Computed values

DFT-PBEsol gives cubic CsSnBr3 [Pm-3m] (+1.6% biaxial strain in the (001) plane) a calculated VBM–CBM gap of 0.35 eV.
DFT-PBE predicts that lead calcium titanium oxide (PbCaTi2O6) [P4/mmm, tetragonal] has an a-axis length of 3.923 Å, a c lattice constant of 7.859 Å, a mass density of 6.028 g/cm³ and an avg. NN distance rNN of 2.111 Å.
DFT-PBE predicts that InAlNSb [P3m1, trigonal] (under uniaxial strain of -2% in the [0001] direction) has a DOS within ~0.2 eV of EF of 0.198 states/eV per atom and a uniaxial stress (tension positive) of -2.244 GPa.
DFT-r2SCAN predicts that a sheet of GeBiSbS4 (remark: doubtful) has an ionization energy of 6.27 eV.
DFT-PBE predicts that titanium niobium oxide (TiNbO4) [Pmn21, orthorhombic] has an a-axis length of 2.976 Å, a unit-cell parameter b of 9.566 Å, a c lattice constant of 4.785 Å, a mass density of 4.991 g/cm³, an avg. NN distance rNN of 1.988 Å and a min. NN distance for Nb of 1.990 Å.
PET-OMat-S (machine-learned potential) predicts that indium gallium aluminum antimonide (InGaAlSb3) [Imm2, orthorhombic] has an atomic volume of 32.2 Å3/atom.
PBE+D3(BJ) predicts that trigonal tellurium [P3121, trigonal] (strained +1.5% in shear between [1-100] and [0001]) (remark: doubtful) has an avg. NN distance rNN of 2.908 Å, a minimum first-shell coordination distance d_min of Te of 2.908 Å and a longest Te bond length in the first coordination shell of 2.908 Å.
DFT-PBE gives calcium cadmium arsenide (CaCd2As2) [P-3m1, trigonal] (biaxial ε∥ = -1.5%, (0001) plane) (remark: doubtful: the gap is so narrow that the bands may be inverted) a hole eff. mass (directional harmonic avg.) of 0.063 m_0.
DFT-PBE predicts that V2Re3CoGa2 [R3m] has a DOS within ~0.2 eV of EF of 0.625 states/eV per atom.
DFT-PBE gives lithium calcium chloride (Li6CaCl8) [Fm-3m, cubic] (remark: doubtful: it includes the strain energy of another functional's geometry) a formation energy from the elements of -1.91 eV per atom.
GW (G₀W₀@PBE) predicts that cubic perovskite calcium zirconium oxide (at p = 1.5 GPa) has a calculated direct band gap of 5.431 eV.
rVV10 predicts that vanadium tungsten molybdenum sulfide (VW2MoS8) [P-6m2, hexagonal] has a magnetic moment per atom of 0.07 Bohr magnetons per atom.
DFT-PBEsol predicts that ordered Ta0.5Nb0.5W [F-43m, cubic] (at p = 12 GPa) has a frequency of the lowest Γ-point optical mode (negative values denote imaginary frequencies) of 177.4 cm-1.
MACE-MPA-0 (machine-learned potential) gives platinum nickel silicide (Pt3NiSi4) [R3, rhombohedral] a formation energy from the elements of -0.43 eV per atom.
DFT (LDA) predicts that CuGaSeTe [P3m1] has a calculated VBM–CBM gap of 0.00 eV. When CuGaSeTe (I-42d) is measured, the band gap is 1.5 eV (film, optical transmittance and reflectance).
r2SCAN+D3(BJ) predicts that HgBr (mercury(I) bromide) [I4/mmm, tetragonal] (under uniaxial strain of +1.6% in the [100] direction, other dimensions fixed) has an electron band mass of 0.36 m_0.